crystal; space group; case; observed; method; calculated band gap Eg [eV]
LaFeSi3; Fmm2; -; -; DFT-HSE06; 0.00
SrClBr; R-3m; -0.5% biaxial strain in the (11-20) plane; -; HLE17; 6.23
MgVSn; P4/nmm; at 4 GPa; -; DFT (LDA); 0.00
SrMg3Cu2; P6/mmm; -; -; HSE12; 0.00
HgN2; C2/m; -; -; r²SCANh; 1.22
La4Sc4SeS; C2/m; -; -; r²SCAN+rVV10; 0.00
K4HClBr2; P2/m; +2.25% biaxial strain in the (001) plane; -; M06-SX; 4.91
ZnCN2; I-42d; -1.5% uniaxial strain along [110], other dimensions held; unstrained ZnCN2 (I-42d): band gap = 4.32 eV (indirect gap); DFT-PBEsol; 3.50
CdZn4SSe4; R3m; -; -; evGW0@PBEsol; 1.87
K2NiF4-type Rb2ZnF4; I4/mmm; -; -; rMS-RPBEl; 4.84
B3 BeS; -; -1.5% biaxial strain in the (111) plane; unstrained BeS (F-43m): band gap = 5.5 eV; GW (G0W0@r²SCAN); 4.58
rock-salt BaTe; -; -; -; PBEsol0; 2.84
As2OS2; P1; -; -; HSE06+D3(BJ); 1.67
Te2AsPSe; C2/m; -; -; r²SCAN+rVV10; 0.43
TaNbPt2; C2/m; +0.8% biaxial strain in the (001) plane; -; DFT-r2SCAN; 0.00
In3P2As; P-3m1; -0.5% uniaxial strain along [0001]; -; DFT-HSE06; 0.00
Ta2Re2S7Se; P3m1; -; -; DFT-r2SCAN; 0.00
Cs2SeF2BrCl3; Fmm2; -; -; DSH; 4.53
BeO; P42/mnm; -; BeO (P63mc): band gap = 10.6 eV; MGGAC; 8.50
TiTa2W3; Amm2; -; -; DFT-HSE06; 0.00
hexagonal MoTe2; -; -2% biaxial strain in the (0001) plane; unstrained MoTe2 (2H, P63/mmc): band gap = 0.88 eV (300 K, infrared measurement at ambient conditions); DD-PBE0; 0.99
Sn3Ge; C2/m; -; -; HISS; 0.00
NaSbTe2; R3m; -; NaSbTe2 (alloy, Fm-3m): band gap = 0.47 eV; DFT-HSE06; 0.88
Ir2CuPt; Fm-3m; -; -; DFT-HSE06; 0.00